| Formula | Case | Method | Volume per atom [A^3/atom] | expt. |
|---|---|---|---|---|
| beta-beryllium monoxide | +2% isotropic strain within the (110) plane | Tersoff (force field) | 8.2 | unstrained BeO (P42/mnm): volume 6.97 Å³/atom (diffraction) |